DFT results

With B3LYP, we obtain for 1T-GeI2 (remark: it relaxed far from the starting structure) a formation energy of -0.35 eV per atom. Experimentally, it has a formation enthalpy of -92 kJ/mol (298 K).
Calculations on TaKO3 [Pm-3m] with RPBE yield a formation energy of -2.47 eV per atom. As measured, it has a formation enthalpy of -1408 kJ/mol (perovskite, powder, calorimetry).
With PBE0, we obtain for alpha-Zr an isotropic shear modulus of 56.4 GPa, an isotropic Young's modulus of 142 GPa, an isotropic Poisson's ratio of 0.263, an elastic constant C11 of 176 GPa, an elastic constant C12 of 62.7 GPa and an elastic constant C13 of 61.3 GPa. Measurements on it find a shear modulus of 35 GPa (hcp), a Young's modulus of 94.5 GPa, a Poisson's ratio of 0.33 (α, hcp, polycrystal), a C11 of 143.68 GPa (hcp, single crystal, 298 K), a C12 of 73.04 GPa (α (hcp), single crystal, 298 K, adiabatic) and a C13 of 65 GPa (hexagonal, single crystal, 298 K).
Calculations on tistarite (Ti2O3) with DFT (PBEsol) yield a formation energy of -3.01 eV per atom. Measurements on it find a formation enthalpy of -1520.9 kJ/mol, or -3.1526 eV/atom (β, 298 K).
With vdW-DF-cx, we obtain for Li2B4O7 [I4_1cd] a lattice constant a of 9.478 Å and a lattice constant c of 10.300 Å. Experimentally, it has a = 9.47 Å.
Calculations on chalcopyrite GaCuSe2 [I-42d] with r2SCAN meta-GGA yield an isotropic shear modulus of 32.3 GPa, an isotropic Young's modulus of 83.9 GPa, an isotropic Poisson's ratio of 0.300, an elastic constant C11 of 96.5 GPa, an elastic constant C12 of 55.8 GPa and an elastic constant C13 of 56.6 GPa.
With HSEsol, we obtain for Ni2NbAl [Fm-3m] a lattice constant a of 5.894 Å. Experiment gives Ni2NbAl (Fm-3m) a = 5.976 Å (experimental value quoted from da Rocha et al.).
Calculations on C15 Ru2La with AM05 yield a volume of 18.2 Å³ per atom. In the lab, Ru2La (Fd-3m) shows a volume of 19.05 Å³/atom (diffraction).
With r2SCAN0, we obtain for CoSn-type PbRh a lattice constant a of 5.649 Å and a lattice constant c of 4.419 Å. In the lab, it shows a = 5.678, c = 4.428 Å (diffraction).
Calculations on Ba2InSbSe5 [Cmc21] with r2SCAN0 yield a formation energy of -1.47 eV per atom.
With RPBE, we obtain for D022 Al3Ti a volume of 16.3 Å³ per atom.
With HSE06+D3, we obtain for B2 AlPd a formation energy of -1.06 eV per atom. When AlPd (phase not stated) is measured, the formation enthalpy is -0.95 eV/atom.
Calculations on CdTm2S4 [Fd-3m] with r2SCAN+D3 yield a formation energy of -1.98 eV per atom.
With DFT (PBEsol), we obtain for Ga3Ce3Ge2O10S3 [P-62c] a formation energy of -2.11 eV per atom.
Calculations on NaBrO3 [P2_13] with revTPSS yield a lattice constant a of 6.779 Å. Experimentally, it has a = 6.707 Å (cubic, powder, 301 K, X-ray diffraction).
With rev-vdW-DF2, we obtain for orthorhombic BeSiN2 a volume of 8.4 Å³ per atom. As measured, it has a volume of 8.36 Å³/atom (diffraction).
Calculations on marcasite-type RuAs2 [Pnnm] with HSE06+D3 yield a lattice constant a of 5.359 Å, a lattice constant b of 6.112 Å and a lattice constant c of 2.916 Å. Experiment gives it a = 5.428, b = 6.183, c = 2.969 Å (diffraction, on the paper's own axes).
Calculations on h-MnHoO3 with PBE0 (remark: 4f levels left out) yield a calculated least direct gap of 3.42 eV. In experiments on it, the optical gap is 1.35 eV (powder, absorption edge).
With revTPSS, we obtain for Zn2CaN2 [P-3m1] a formation energy of -0.40 eV per atom.
Calculations on hexagonal perovskite Ta4Ba5O15 with HSE06+D3 yield a calculated band gap of 4.59 eV. When Ta4Ba5O15 (P-3m1) is measured, the band gap is 3.98 eV (powder, UV-vis diffuse reflectance).
Calculations on Ca2N [R-3m] with SCAN yield a volume of 23.7 Å³ per atom. Experiment gives Ca2N (R-3m) a volume of 24.02 Å³/atom (298 K, diffraction).
With r2SCAN meta-GGA, we obtain for jadarite LiNaHSiB3O8 an isotropic shear modulus of 37.7 GPa, an isotropic Young's modulus of 92.8 GPa, an isotropic Poisson's ratio of 0.232, an elastic constant C11 of 125 GPa, an elastic constant C12 of 28.0 GPa and an elastic constant C13 of 11.2 GPa.
Calculations on CsSbSe2 [P2_1/c] with r2SCAN+rVV10 yield a volume of 35.2 Å³ per atom. As measured, it has a volume of 35.65 Å³/atom (diffraction).
Calculations on InBa3S4Cl [I4/mcm] with rVV10 yield a lattice constant a of 8.398 Å and a lattice constant c of 14.576 Å. Experimentally, it has a = 8.361, c = 14.381 Å (296 K, diffraction).
With HSE06+D3, we obtain for LiN3 [C2/m] a volume of 10.5 Å³ per atom.
Calculations on GaSb-I with OFR2 yield a longitudinal speed of sound of 4.36 km/s, a transverse speed of sound of 2.43 km/s and a Debye temperature of 263 K. Measurements on it find a longitudinal speed of sound of 4.3 km/s, a transverse speed of sound of 2.52 km/s and a Debye temperature of 266 K (zincblende, 300 K).
With BLYP, we obtain for AuSc [Pm-3m] a volume of 20.6 Å³ per atom. In experiments on it, the volume is 19.14 Å³/atom (diffraction).
Calculations on KEuSiS4 [P21] with optB88-vdW yield a lattice constant a of 6.556 Å, a lattice constant b of 6.569 Å, a lattice constant c of 8.567 Å and a cell angle β of 108.04 degrees.
Calculations on B1 NbC with revPBE (remark: without LO-TO splitting) yield a highest zone-center phonon of 508 cm⁻¹. In experiments on it, the zone-centre TO phonon is 17 THz (zone-centre optical mode, TO and LO not distinguished).
With optB86b-vdW, we obtain for Co2Na7O6 [C2/c] a volume of 14.2 Å³ per atom. When Co2Na7O6 (C2/c) is measured, the volume is 14.47 Å³/atom (diffraction).
Calculations on matlockite-type SrClF with AM05 yield a bulk modulus of 49 GPa. As measured, it has a bulk modulus of 61 GPa.
Calculations on K2Si2O5 [Cc] with B3LYP (remark: it relaxed far from the starting structure) yield a calculated band gap of 6.26 eV.